Calculated properties

Formula & Symmetry & experiment & Method & Result \\
\hline
CsSc(SeO3)2 & R-3m & CsSc(SeO3)2 (Pnma): optical gap = 5.2 eV (298 K, UV-vis diffuse reflectance) & PBE & theoretical least direct gap 4.03 eV \\
K$_{2}$SrSn$_{4}$ & Cmcm & - & r2SCAN & net magnetic moment 0.00 μB per atom \\